First-principles data

ZrHf7C8 (C2/m, monoclinic), under 10 GPa pressure
functional: LDA
V/N: 11.6 Å3/atom

SiC (R3m, rhombohedral)
functional: GFN1-xTB (tight binding)
remark: doubtful: it relaxed to a cell whose proportions differ from the given one's by over 8%
V/N: 12.1 Å3/atom
expt.: SiC (P3m1): volume = 10.34 Å³/atom (diffraction)